According to PBE+D3(BJ), PtSSe [P21/m] has a lattice constant a of 4.767 Å, a lattice parameter b of 3.676 Å and a unit-cell edge length c of 6.361 Å.

At the PBE+D3(BJ) level, an arsenic-for-sulfur substitution (As_S) (site 3 of 6) in tungsten tin sulfide W2SnS6 [P3m1] (1 in 24) shows a lattice constant a of 3.304 Å, a unit-cell edge length c of 17.76 Å, a ⟨d⟩ from the doped site to its 3 NNs of 2.574 Å and a relative variation of the volume per atom of -0.675 %.

At the GGA-PBEsol level, a (11-20) film of PdAu (about 8 Å thick) shows a lattice constant a of 4.656 Å, a lattice parameter b of 4.846 Å and an avg. NN distance rNN of 2.702 Å.

At the GGA-PBE level, In4NPAs2 [P1] shows a lattice constant a of 4.126 Å, a lattice parameter b of 7.153 Å and a unit-cell edge length c of 7.181 Å.

According to r²SCAN, bcc iron [Im-3m] has a lattice constant a of 2.861 Å. Experimentally, Fe (Im-3m) has a = 2.93 Å (δ (bcc), high-temperature phase, X-ray diffraction).

According to GGA-PBEsol, the magnesium zinc oxide MgZnO2 [P-4m2] has a lattice constant a of 3.250 Å, a unit-cell edge length c of 4.487 Å, a volumetric mass density of 4.264 g cm⁻³, an avg. NN distance rNN of 1.971 Å and a mean bond length at the Mg site for 4-fold coordination of 1.967 Å.

At the PBE+D3(BJ) level, Y2GeI2 [R-3m] shows a lattice constant a of 4.187 Å, a unit-cell edge length c of 31.32 Å, a volumetric mass density of 5.284 g cm⁻³, an avg. NN distance rNN of 2.977 Å and an average layer-to-layer distance of 10.44 Å. Experiment gives it a = 4.213, c = 31.48 Å (3-layer polytype).

According to r²SCAN, the magnesium cadmium zinc oxide Mg6CdZnO8 [P2/m] has a lattice constant a of 5.240 Å, a lattice parameter b of 3.018 Å, a unit-cell edge length c of 10.09 Å and an interaxial angle β in the conventional cell of 99.82 degrees.

At the GGA-PBEsol level, a sulfur-for-nitrogen substitution (S_N) in TaNbCN [P3m1] (1 in 9) shows a lattice constant a of 2.999 Å, a unit-cell edge length c of 5.758 Å, a ⟨d⟩ from the doped site to its 6 NNs of 2.370 Å and a relative variation of the volume per atom of 2.379 %.

At the GGA-PBE level, a vanadium-for-germanium substitution (site 2 of 3) in Ge3Si3N8 [Cc] (1 in 6) shows a lattice constant a of 8.096 Å, a lattice parameter b of 14.03 Å, a unit-cell edge length c of 5.845 Å, a ⟨d⟩ from the doped site to its 4 NNs of 1.862 Å and a relative variation of the volume per atom of 0.561 %.

According to GGA-PBEsol, YFe2Si2 [I4/mmm] has a lattice constant a of 3.917 Å and a unit-cell edge length c of 9.440 Å. As measured, it has a = 3.91, c = 9.92 Å (powder).

At the GGA-PBEsol level, the nickel titanium tin oxide Ni2TiSnO6 [R3] shows a lattice constant a of 5.132 Å, a unit-cell edge length c of 13.70 Å, a volumetric mass density of 6.056 g cm⁻³, an avg. NN distance rNN of 1.959 Å and a mean bond length at the Ni site for 6-fold coordination of 2.053 Å.

At the GGA-PBEsol level, a cobalt-for-nickel substitution (Co_Ni) (next to 4 Fe, 4 Ni and 4 Pd) in intermetallic MnFe2Pd4Ni5 [Pmm2] (20% Co) shows a lattice constant a of 3.625 Å, a lattice parameter b of 3.659 Å, a unit-cell edge length c of 11.11 Å, a ⟨d⟩ from the doped site to its 12 NNs of 2.558 Å and a relative variation of the volume per atom of -0.021 %.

According to rVV10, ZrSSe [Cm] has a lattice constant a of 12.07 Å, a lattice parameter b of 7.525 Å, a unit-cell edge length c of 6.512 Å, a volumetric mass density of 4.544 g cm⁻³, an avg. NN distance rNN of 2.625 Å and an interaxial angle β in the conventional cell of 90.42 degrees.

According to LDA, ZnSiPAs [R3m] has a lattice constant a of 3.826 Å and a unit-cell edge length c of 18.62 Å.

According to GGA-PBEsol, a nitrogen-for-oxygen substitution (N_O) in Ti2CO [R-3m] (1 in 7) has a lattice constant a of 3.005 Å, a unit-cell edge length c of 14.97 Å, a ⟨d⟩ from the doped site to its 6 NNs of 2.137 Å and a relative variation of the volume per atom of -0.313 %.